Simulation summary

compound  space group  system  method  remark  result  experiment
near-interfacial O_i defect in an a-Al2O3/a-InGaZnO4 stack  -  5.0 Å into the amorphous Al2O3 from interface 2, bonded to 2 Al + 1 O at charge 0, bonded to 3 Al at charge -2, Fermi level at the VBM of amorphous InGaZnO4, against O2 molecules  r²SCAN  one site in one model; not converged with the cell's size; not checked against measurements  E^f (q = -1) 1.90 eV  -
substitutional Si impurity at a lattice site 0.7 Å beneath the (111) surface of Mo  -  -  BEEF-vdW on rescaled rev-vdW-DF2 geometries  the same calculation in rev-vdW-DF2 missed its lab check on pure metals  ΔE_sub (Si from Si(s), Mo to Mo(s)) -1.16 eV; segregation energy relative to the equivalent site 5.2 Å below the surface (negative if this site is favored) -1.06 eV  -
elementary reaction TiBr4* → TiBr3* + Br* on the Si-terminated (111) surface of C54-phase TiSi2 at a preadsorbed Cl coverage of 10.3 nm⁻²  -  cell cross-section 1.36 nm^2  r2SCAN+rVV10//rev-vdW-DF2  the same calculation in rev-vdW-DF2 missed its lab check on clean surfaces' barriers; the surface itself rearranges; the layer rearranges into a lower form than its reference; it may split as it lands; the layer has a lower arrangement that the search missed; the saddle has no imaginary mode on a rigid slab; counts from the reactant's rearranged layer; the top may be too high, as its layer is in a higher form than the reactant's; may include a further rebuilding of the surface  ETS − EIS, with the adsorbed reactant as initial state 1.03 eV  -
B sitting interstitially at the (211) twin boundary in WSi2 (C11b structure)  -  0.85 nm² per solute atom  r²SCAN  not checked against measurements  ΔW_sep per solute atom (Rice-Wang), as-cleaved solute site, negative for embrittlement -0.35 eV; Δ(2γ_int), solute left at its as-cleaved site -0.07 J/m2; ΔE_seg,FS of an interstitial solute from bulk WSi2, no solute repositioning after cleavage (negative if bound) -2.46 eV  -
cubic nickel monoaluminide (NiAl)  Pm-3m  migration of the Br interstitial, p(Br2) = 1 bar, dilute-solution approximation, compound formation neglected  r2SCAN+rVV10 + harmonic transition-state theory on rescaled r2SCAN geometries and vibrations  not checked against measurements; the small cell strains the interstitial, raising its energy; the small cell strains the saddle, raising its energy  common logarithm of the permeability coefficient in atoms per metre per second at 100 °C -92.1; common logarithm of the permeability coefficient in atoms per metre per second at 400 °C -43.2; common logarithm of the permeability coefficient in atoms per metre per second at 800 °C -20.6  -
gas-phase ion-pair formation e⁻ + MoCl2(NCMe)2 → MoCl2(NCMe)⁻ + MeCN⁺ + e⁻  -  NCMe: acetonitrile  B2GP-PLYP-D3(BJ)//ωB97X-D3(BJ)  not checked against measurements; a ground state's spin is unsure  0 K thermochemical limit for the reaction 11.08 eV  -
4H-SiC with a nitrided SiO2 dielectric on its polar faces  -  O vacancy (charge 0; 4.6 Å into the amorphous SiO2 from the interface at the Si face (0001) of 4H-SiC; nearest its centre are Si at 1.3 Å, Si at 1.3 Å and O at 2.4 Å) in a stack  PBEsol on HSE06 geometries  atoms' shifts narrowly missed their lab check; one small model of the interface  defect-induced Si 2p core-level binding energy shift (initial-state approximation, mean of 2 atoms at 1.3 Å from the defect centre) -0.04 eV; change in O 1s binding energy on introducing the defect (initial-state model, single atom, lower in value of 2 kinds of site 2.4 Å from the defect centre) -0.06 eV; initial-state O 1s core-electron binding energy shift (ΔCEBE) induced by the defect on one atom lying 2.4 Å from its centre, the higher in value of 2 classes at that radius 0.09 eV; defect-induced O 1s core-level binding energy shift (initial-state approximation, mean of 2 atoms at 2.5 Å from the defect centre) -0.01 eV; change in O 1s binding energy on introducing the defect (initial-state model, single atom, lower in value of 2 kinds of site 2.6 Å from the defect centre) -0.04 eV; initial-state O 1s core-electron binding energy shift (ΔCEBE) induced by the defect on one atom lying 2.6 Å from its centre, the higher in value of 2 classes at that radius 0.02 eV  -
amorphous SiBCN with 8% H (modelled as Si28B24N54C8H10)  -  reaction B-N + HF → B-F + H-N of one molecule with one B-N bond, mean over 3 typical bonds  r2SCAN on r2SCAN+rVV10 geometries  barely checked against measurements; the glass is a bond-switching model; this glass's gap and easiest reactions may be those of defects; probably about 0.2 eV too low, to judge by coupled cluster on molecules; many such bonds gave no path; at some sites the attacked bond doesn't fully break; at some sites a higher saddle may lie on the way  transition-state energy relative to the gas-phase molecule and pristine glass 0.87 eV; activation energy relative to the molecule's lowest-energy state next to the bond 0.65 eV  -
SiI2OC(CH3)(CHC(CH3)(O)) adsorbed on Ru/Si-terminated CsCl-type RuSi(110)  -  -  r2SCAN+rVV10//rev-vdW-DF2  the same calculation in rev-vdW-DF2 missed its lab check  formation energy relative to CH4(g), H2O(g), SiH4(g), HI(g) and H2(g) 1.41 eV  -
monoclinic HfO2  P21/c  interstitial N, net spin 1 μB at charge -2 and 0 μB at charge -3  r²SCAN  one charge is never the lowest (negative U); the same atoms are lower as another defect; this method missed its lab check  triple acceptor level (-2/-3) above Ev 2.35 eV; triple acceptor level (-2/-3) below Ec 2.24 eV  -
cubic aluminum (Al)  Fm-3m  Li substituting for Al at an intrinsic stacking fault (ISF) on (111)  r2SCAN (VASP)  not checked against measurements  segregation energy at the site closest to the fault plane (negative = bound) -0.024 eV  -
amorphous Al2O3 surface with an OH density of 7.2 nm⁻²  -  reaction O-H* + MoOCl4 → O-MoOCl3* + HCl at a full inhibitor layer of aniline (bound by aniline + OH* → C6H6N* + H2O; 4.5 per nm²), simulation cell cross-section 1.11 nm²  rev-vdW-DF2//r2SCAN+rVV10  not checked against measurements; one patch of a glass that a learned potential made; the slab has a lower form  reaction energy from the separated reactants to the separated products 2.18 eV  -
gas-phase dissociative ionization e⁻ + Hnacnac → CH3NHCCHC(CH3)NCH3⁺ + CH3 + 2 e⁻  -  parent molecule: N,N'-dimethyl-2,4-pentanediimine (enamine)  PBE0-D3(BJ)//ωB97X-D3(BJ)  -  0 K thermochemical limit for the reaction 10.17 eV  -
CHCHCHCHCCHC* → CHCCHCHCCHC* + H* on Ru(10-11)  -  -  rev-vdW-DF2  close to its periodic image, so may depend on the cell's size  carbon-hydrogen distance in the activated complex (bond being broken) 1.55 Å; abs(ν_imag) at the TS, rigid slab 772 cm⁻¹; net charge on the adsorbate at the saddle point (Bader partitioning) -1.41 e; ΔZPE‡ (forward) -0.14 eV  -
bixbyite In2O3  Ia-3  N on O's site next to interstitial H, charge +1, spin 1/2, about C1 symmetry, nucleus: In with 5 O at 2.15 to 2.23 Å and 1 N at 2.19 Å, 2.19 Å from the atom with the most spin  PBEsol on HSE06 geometries  this charge is never the stable one; the isotropic part lacks core polarization  Fermi contact hyperfine parameter a of ¹¹⁵In -163 MHz; ¹¹⁵In dipolar hyperfine coupling T (A∥ = A_iso + 2T) 0.34 MHz  -
Rh(111) with 9.1 F/nm² on the terrace  -  etch step *RhF2 + *F → RhF3(g) (the Rh is an adatom, and takes F from the terrace), 0.99 nm^2 surface supercell  r2SCAN+rVV10  not checked against measurements; its electronic state is in doubt; r2SCAN+rVV10's magnetism here may be an artefact; the open-shell product is less sure  reaction energy with the separated products as the final state 2.50 eV; energy to desorb the gaseous product 2.57 eV; desorption energy of the gaseous product from its lowest adsorbed form found 2.76 eV  -
hexagonal tin niobium sulfide SnNb3S6  P6_322  -  r²SCAN  -  lattice parameter a 5.828 Å; lattice parameter c 14.476 Å  a = 5.778, c = 14.394 Å (single crystal, single-crystal X-ray diffraction)
adsorbed SiCl2 on Cu(111)  -  -  detailed balance with unit sticking on r2SCAN+rVV10//rev-vdW-DF2  the same calculation in rev-vdW-DF2 missed its lab check on binding energies  base-10 logarithm of the desorption rate constant in s⁻¹ at 200 °C -8.1; base-10 logarithm of the desorption rate constant in s⁻¹ at 300 °C -3.9; base-10 logarithm of the desorption rate constant in s⁻¹ at 400 °C -1.0  -
amorphous Si3N4 with 4.3 NH2 and 4.3 NH per nm²  -  reaction N-H* + Ru(tmm)(CO)3 → N-Ru(CO)3(tmm·H)* (Ru(tmm)(CO)3 = tricarbonyl(trimethylenemethane)ruthenium) at a full inhibitor layer of butylamine (bound by BuNH2 → C4H11N*; 1.7 per nm²), less one molecule per cell,, 1.16 nm² cell  optB88-vdW//r2SCAN+rVV10  not checked against measurements; a lower path may exist; from a constrained structure, not a true saddle; its edge-sharing tetrahedra may be unusually reactive; one patch of a glass that a learned potential made; the slab has a lower form; the true top may be higher  transition-state energy relative to the separated reactants 0.03 eV; Ea from the adsorbed state 0.93 eV; increase in TS energy caused by the inhibitor, relative to the uninhibited surface, each at its best site -0.10 eV  -
clean rutile-TiO2(110) slab  -  surface Ti atom (bonded to 5 O, and to Cl of the adsorbate; 1.4 Å below the adsorbate-free surface's top heavy atom; one of 3 alike) beside the adsorbed product of the step HfCl4 → HfCl3* + Cl*, adsorption density 0.87 nm⁻²  PBEsol ΔSCF on r2SCAN+rVV10 geometries  its lab check passed, but had no case like this; the product may have lower forms; less sure, as electrons probably drifted into a level that the hole pulls down; less sure for a transition metal in a compound  XPS chemical shift of Ti 2p3/2 from the substrate component 0.11 eV  -
otherwise clean Ge(001)-2×1, with one B atom as the first atom's partner in its dimer  -  reaction H* + H* → H2(g) (recombinative desorption) at neighbouring atoms of two dimers in one row (Ge-H and Ge-H), 2.56 nm² cell  transition-state theory on r2SCAN+rVV10  this method missed its lab check on barriers  lg(k/s⁻¹) at 300 °C 0.2; lg(k/s⁻¹) at 400 °C 2.1; lg(k/s⁻¹) at 500 °C 3.6  -
In-Zn-O in the amorphous phase (In:Zn at. ratio 1:2)  -  Zn atom (bonded to 4 O; 2.54 Å from the defect) at an O vacancy (charge 0; the missing O was bonded to 2 In and 3 Zn; nearest metals Zn at 2.0 Å, In at 2.0 Å, Zn at 2.1 Å, In at 2.2 Å and Zn at 2.5 Å)  HSE06 on r2SCAN geometries  such values missed their lab check; a learned potential made the glass; it may ionize in a larger cell  ⁶⁷Zn quadrupolar coupling constant C_Q 14.3 MHz  -
gaseous Zn(NMe2)  -  name: (dimethylamido)zinc  ωB97M-V without VV10//ωB97X-D3(BJ)  not checked against measurements  isotropic static electronic polarizability 11.0 Å^3  -
hexagonal indium arsenide (InAs)  P6_3mc  (10-10) inversion domain boundary with the IDB* structure  r²SCAN  -  excess volume per unit fault area, ΔV/A 0.094 Å  -